Computed values

Calculations on Na₂B₂F₄H₄ (space group No. 5) with r2SCAN yield a crystallographic density Dx of 1.96 g/cc, a decomposition energy ΔEd (compound minus competing phases) of 12 meV per atom and an E_coh of 4.05 eV/atom. Calculations on AgSe2 (space group Pnnm) with PBEsol yield a heat of formation of -0.04 eV/atom. With r2SCAN+rVV10, we obtain for HgAsS₃ (space group No. 2) (remark: without LO-TO splitting) an ω_max(Γ) of 492 cm⁻¹. Calculations on PbFCl-type LaSF with r2SCAN yield a heat of formation of -3.46 eV/atom. Calculations on ilmenite-type TiZnO₃ (space group No. 148) with r2SCAN yield an ε∞ (r2SCAN) of 5.32. With r2SCAN, we obtain for GaErCa (space group No. 62) (remark: 4f levels left out) a computed band gap Eg of 0.00 eV. With r2SCAN+rVV10, we obtain for MoCuCsS₄ (space group No. 82) a pressure coefficient of the mean refractive index of 80.89 10⁻³ per GPa, a maximum stress-optic coefficient of 90.29 per TPa, a highest AO figure of merit for longitudinal acoustic waves of 321.6 10⁻¹⁵ s³/kg and a maximum Brillouin figure of merit n⁷p²/(ρv) of 2709.5 10⁻⁹ m² s/kg. Calculations on TiPbF₆ (space group No. 166) with r2SCAN yield a clamped-ion dielectric permittivity ε(∞) of 3.08, a lowest Γ-point optical vibrational wavenumber of -48 cm⁻¹ and a highest Γ-point phonon frequency including LO–TO splitting of 681 cm⁻¹. With r2SCAN+rVV10, we obtain for TcSc₂Lu (space group No. 123) a heat of formation of -0.07 eV/atom. Calculations on ZrMoSi (space group Pnma) with r2SCAN yield a crystallographic density Dx of 7.07 g/cc, a decomposition energy ΔEd (compound minus competing phases) of -61 meV per atom, an E_coh of 6.09 eV/atom and a D(EF) of 0.42 per eV per atom. With r2SCAN, we obtain for SnTi₂ZnO₆ (space group No. 147) a clamped-ion dielectric permittivity ε(∞) of 5.20, a lowest Γ-point optical vibrational wavenumber of 46 cm⁻¹, a highest Γ-point phonon frequency including LO–TO splitting of 758 cm⁻¹ and an average polar-mode frequency ⟨ω⟩ of 257 cm⁻¹. Calculations on Tl₂Li₂SiSe₄ (space group No. 72) with r2SCAN+rVV10 yield a computed band gap Eg of 2.14 eV. Calculations on Bi₂TlRh₃ (space group No. 191) with r2SCAN+rVV10 yield a mean atomic volume of 20.9 Å³/atom. With HSE06, we obtain for Tl2Ti4O9 (space group C2/m) a computed band gap Eg of 3.97 eV. With r2SCAN+rVV10, we obtain for PbNbNBr4 (space group C2) a heat of formation of -0.90 eV/atom. With r2SCAN, we obtain for NbLi₃O₄ (space group No. 31) a maximum electromechanical coupling coefficient k_t² of 28.6 %, a d33,max of 43.6 pC/N, an e33,max of 1.30 C/m2, a max. clamped-film piezoelectric constant e31,f of 1.33 C/m2, a maximum piezoelectric voltage constant g33 of 332.7 mV m/N and a maximum piezoelectric energy-harvesting FOM (e31,f)²/(ε_0ε_r) of 19.2 GPa. With DD-r2SCANH with spin-orbit coupling, we obtain for YNaS₂ (space group No. 166) an excess of the smallest direct bandgap over the fundamental bandgap at the DD-r2SCANH level of 0.92 eV. With DD-r2SCANH with spin-orbit coupling, we obtain for RhAsO4 (space group I41md) an excess of the smallest direct bandgap over the fundamental bandgap at the DD-r2SCANH level of 0.29 eV. Calculations on Ca₂NBr (space group No. 166) with r2SCAN+rVV10, averaged at 300 K yield an average effective mass of holes of 5.69 m_0. With r2SCAN+D4, we obtain for BiCuS2 (space group Pnma) a mean atomic volume of 21.6 Å³/atom. Experimentally, it has a volume of 21.85 Å³/atom (diffraction). With r2SCAN, we obtain for Nb₂CaSrO₆ (space group No. 31) a minimum principal-axis plasma energy ħω_p,min of 4.17 eV, a solar absorptance of a flat surface of 44 %, a −Re(ε)/Im(ε) at a wavelength of 633 nm of 1.47, a spectral reflectance at 633 nm of 53 %, a luminous transmittance in daylight (10 nm film) of 95 % and a polarised reflectance contrast ΔR at 633 nm of 24 points. With r2SCAN+rVV10, we obtain for BaPt2 (space group P6/mmm) a crystallographic density Dx of 11.49 g/cc, an E_coh of 5.62 eV/atom and a D(EF) of 0.103 per eV per atom. With r2SCAN, we obtain for YbAgGe (space group P-62m) a heat of formation of -0.57 eV/atom. With HSE06+D3, we obtain for HgF (space group No. 139) a mean atomic volume of 18.5 Å³/atom. Measurements on HgF (I4/mmm) find a volume of 18.25 Å³/atom (diffraction).